Calculated properties

Calculations on LiPdVF6 (P-31c) with PBE+U yield an enthalpy of formation of -2.62 eV atom⁻¹.
With PBE, we obtain for MoW (Pm-3m) (lattice parameters set to NbW values) a D(E) averaged from about 0.2 eV below to about 0.2 eV above EF of 0.565 states/eV per atom, a Hill shear modulus of 110.2 GPa, a Young's modulus (Voigt–Reuss–Hill average) of 282.6 GPa, a second-order elastic constant C11 of 395.3 GPa, a second-order elastic constant C12 of 126.0 GPa and a second-order elastic constant C44 of 96.41 GPa.
Calculations on GeScSbSe2Te2 (I-4m2) (uniaxial strain ε = -2.4% along [001]) with PBE yield a mean atomic volume of 28.0 Å³ per atom.
Calculations on Rb4Ca3CdCl12 (Im-3m) with PBEsol yield an electron band mass of 0.45 m0.
With HSE06, we obtain for spinel MnIn2O4 a theoretical E_gap of 2.21 eV.
As measured, RuSi0.5Ge0.5 (alloy, P213) has a band gap of 0.2 eV (electrical transport). Calculations on Ru2GeSi (P21) with HSE06 (remark: doubtful: the step to a band edge, which was taken from another method's bands, may not hold here) yield a theoretical E_gap of 0.63 eV.
With HSE06@PBE, we obtain for Cd4ZnHgTe6 (Pm) (uniaxial strain ε = +1.5% along [010]) a theoretical E_gap of 1.08 eV.
With BLYP, we obtain for HfZrVO6 (P3m1) a net magnetization of 0.11 μB per atom.
With PET-OMat-S (machine-learned potential), we obtain for a free-standing 2D crystal of TiSn2S6 (strained +0.75% along both in-plane axes) an E(ε) − E(0) of 1.074 meV atom⁻¹ and a mean normal membrane stress (tension positive) of 0.595 N/m.
Calculations on Sc3SnC (Pm-3m) (lattice parameters set to Sc3AlC values) with r²SCAN yield a νH of 0.184, an aggregate compressional wave velocity VP of 6.968 km/s, a shear sound speed (polycrystalline) of 4.334 km/s and a Debye characteristic temperature from elastic data of 539.3 K.
With PBEsol, we obtain for Cu2CoSnS4 (Fmm2) (uniaxial strain ε = +3% along [001]) a largest on-site spin moment of 1.838 μB, an E(ε) − E(0) of 2.479 meV atom⁻¹ and a uniaxial stress (+ tensile, − compressive) of 1.560 GPa.
Calculations on SnGeTe2 (P4/mmm) with vdW-DF2 yield a mean atomic volume of 34.8 Å³ per atom.
Calculations on c-Hf3N4 ((111) plane strained biaxially by -1%) with PBE yield an electron band mass of 0.38 m0.
Experiment gives W0.50Ta0.50Se2 (alloy, CdCl2 type, R-3m) a density of 8.999 g/cm³ (powder, X-ray density). With rev-vdW-DF2, we obtain for TaWSe4 (P-6m2) a calculated density of 8.831 g/cm3, an avg. NN distance rNN of 2.575 angstrom, a unit-cell edge length a of 3.376 angstrom, a c-axis lattice parameter of 12.97 angstrom and an average Se-site bond length (3 nearest neighbors) of 2.575 angstrom.
Calculations on Ge2Sn3 (R-3m) with LAK yield a D(E) averaged from about 0.2 eV below to about 0.2 eV above EF of 0.116 states/eV per atom.
Calculations on LaRu3Si2 (P6/mmm) ((0001) plane strained biaxially by -0.8%) with PBEsol yield a D(E) averaged from about 0.2 eV below to about 0.2 eV above EF of 0.939 states/eV per atom, an E(ε) − E(0) of 1.721 meV atom⁻¹ and a ⟨σ∥⟩ (tension positive) of -1.925 GPa.
Calculations on Ni6Al7In2 (R3) (+1.2% uniaxial strain along [1-100]) with PBE yield a D(E) averaged from about 0.4 eV below to about 0.4 eV above EF of 0.303 states/eV per atom, an E(ε) − E(0) of 1.185 meV atom⁻¹ and a uniaxial stress (+ tensile, − compressive) of 2.117 GPa.
Calculations on 2H-GaSb with PBE yield a frequency of the lowest Γ-point optical mode (negative values denote imaginary frequencies) of 38.64 cm⁻¹.
Calculations on TiTaC2 (R-3m) (-3% biaxial strain in the (0001) plane) with PBEsol yield a mean atomic volume of 10.0 Å³ per atom.
Experiment gives unstrained BP (zincblende, F-43m) an electron mass of 0.67 m_e (300 K). Calculations on BP (P-6m2) (+2% biaxial strain in the (0001) plane) with GFN1-xTB (tight binding) (remark: doubtful) yield an electron band mass of 0.75 m0.
With r²SCAN, we obtain for Cd2SeTe (P3m1) an energy per atom referenced to the R-3m structure of -136.8 meV atom⁻¹.
Calculations on WMo3O8 (P-6m2) with LDA yield a directional harmonic mean hole mass ⟨1/mh*⟩⁻¹ of 0.523 m0.
Calculations on TiNiGeSi (Pmn21) with LDA (remark: doubtful: it includes the strain energy of another functional's geometry) yield an enthalpy of formation of -0.49 eV atom⁻¹.
Calculations on RuV3O8 (Cmmm) (uniaxial strain ε = -0.5% along [001]) with PBE (remark: doubtful) yield a d_max from O to its first coordination shell of 2.006 angstrom and a mean lateral strain ε_lat of 0.142 %.
With PBE, we obtain for Er4NiIn (F-43m) a unit-cell edge length a of 13.42 angstrom.
Calculations on Ta5C6 (P63/mcm) with SevenNet-0 (machine-learned potential) yield a mean atomic volume of 12.1 Å³ per atom.
Calculations on SrCaTiSnO6 (Pmmm) with PW91 yield a mean atomic volume of 12.8 Å³ per atom.
In experiments on unstrained MnS (α, Fm-3m), the ordered moment is 5 μB (for Mn, low temperature, neutron diffraction). Calculations on alpha-MnS (Fm-3m) (on the lattice of MnSe) with PBEsol yield a D(E) averaged from about 0.2 eV below to about 0.2 eV above EF of 0.454 states/eV per atom, a mean carrier speed at the Fermi energy of 4.791 10⁵ m/s, a spin polarization ratio near the Fermi energy of 13.60 % and a largest on-site spin moment of 4.256 μB.
With LDA, we obtain for Sn3Pb3C4Ge2 (P3m1) a mean atomic volume of 21.1 Å³ per atom.
Calculations on TiP (Fm-3m) with PBEsol yield a bulk modulus B0 of 149 GPa.
When LiTaO3 (R3c) is measured, the formation enthalpy is -1416 kJ/mol (rhombohedral, powder, 298 K, oxide melt solution calorimetry with thermochemical cycle). With revPBE, we obtain for ferroelectric LiTaO3 (R3c) (initial space group Cc) an enthalpy of formation of -2.54 eV atom⁻¹.
With PBE, we obtain for Pt2Ni2GeSi3 (P4mm) ((001) plane strained biaxially by +1%) a strain component in the direction normal to (001) of -0.693 %.